ordered In₀.₅Ga₀.₅P [P3m1] (2 + 2 superlattice) was studied in MACE-MPA-0+D3(BJ) (machine-learned potential), where its Debye temperature from elastic wave velocities equals 318.7 K.
IrGe [P63/mmc] was studied in PBEsol, where its Debye temperature from elastic wave velocities equals 303.7 K. As measured, IrGe (orthorhombic MnP-type, Pnma) has a Debye temperature of 158 K (ceramic, calorimetric, low-temperature specific heat fit below 6 K).